Calculated properties

GW (G0W0@PBEsol) run on trigonal Ga4TeSe2S [P3m1] finished: calculated band-gap energy = 1.3 eV
PBE+D3(BJ) run on trigonal PbSiN2 [P3m1] finished: calculated band-gap energy = 0.8 eV
revTPSS run on trigonal Pd2Co2SeSTe2 [P3m1] finished: calculated band-gap energy = 0.0 eV
PBEsol+SOC run on monoclinic Ti4Si3Ge [P2/m], biaxial ε∥ = +2%, (100) plane finished: calculated band-gap energy = 0.0 eV
r2SCAN run on tetragonal V2H (divanadium hydride) [I41/amd], -3% biaxial strain in (001), no Poisson relaxation finished: calculated band-gap energy = 0.0 eV; vs experiment: unstrained VH0.5 (alloy): band gap 0 eV (a metal, no gap)
PBEsol run on hexagonal NbP (niobium monophosphide) [P-6m2], biaxial ε∥ = +1%, (0001) plane finished: calculated band-gap energy = 0.0 eV; vs experiment: unstrained NbP (non-centrosymmetric tetragonal, I41md): band gap 0 eV (metallic, no gap)
HSE06@PBE run on monoclinic GeSi3O8 [C2], biaxial ε∥ = +0.5%, (001) plane finished: calculated band-gap energy = 6.6 eV
PBEsol run on tetragonal RbYTiO4 [I4mm] finished: calculated band-gap energy = 2.4 eV
vdW-DF-cx run on orthorhombic InB5P6 [Amm2] finished: calculated band-gap energy = 0.0 eV
HSE06@PBE run on monoclinic GaAlAs2 [Cm], Cm configuration finished: calculated band-gap energy = 1.5 eV
HSE06 run on trigonal Mg2CdZnO4 [P3m1], P3m1 configuration, 30% heteroatomic pairs finished: calculated band-gap energy = 2.2 eV
PBE0@PBE run on rhombohedral Zr3Si3N8 [R3], under uniaxial strain of +1% in the [0001] direction finished: calculated band-gap energy = 4.5 eV